First-principles data

Cu2La (P6/mmm, hexagonal), structure from r2SCAN relaxation | RPA | formation energy -0.19 eV/atom
stibnite antimony trisulfide (Pnma, orthorhombic) | MACE-MPA-0 (a learned potential that was trained on PBE), at its own relaxed structure and not DFT's | formation energy -0.26 eV/atom; vs expt.: formation enthalpy -36 kcal/mol (298 K)
Au2Ho (I4/mmm, tetragonal) | r2SCANh | lattice constant a 3.694 Å | lattice constant c 8.946 Å; vs expt.: a = 3.677, c = 8.94 Å (diffraction)
FeSO4 (Pnma) | PBE+U | spin moment of Fe 3.41 μB; vs expt.: FeSO4 (orthorhombic, Cmcm): ordered moment 4.1 μB (for Fe, 4.2 K)